First-principles data

crystal	space group	theory	remark	volume per atom [A^3/atom]	experiment
BaGaBO3H2	P63/m	PBEsol	-	11.9	-
WS2	P63/mmc	CHGNet 0.3.0+D3(BJ) (machine-learned potential)	-	17.8	volume = 17.68 Å³/atom (diffraction)
AgNbO3	Cmcm	PBEsol	-	11.9	AgNbO3 (Pbcm): volume = 12.15 Å³/atom (292 K, diffraction)
Na6CS	P-6m2	PBEsol	-	21.1	-
Al3P2As	I-4m2	MACE-MPA-0 (machine-learned potential)	-	21.5	-
epsilon-TiH2	-	SevenNet-l3i5 (machine-learned potential)	-	7.2	volume = 7.25 Å³/atom (diffraction)
Ta	Fm-3m	optB86b-vdW	-	18.5	Ta (P-421m): volume = 18.44 Å³/atom (295 K, diffraction)
rutile MgF2	P42/mnm	PBEsol	doubtful	11.0	volume = 10.88 Å³/atom (diffraction)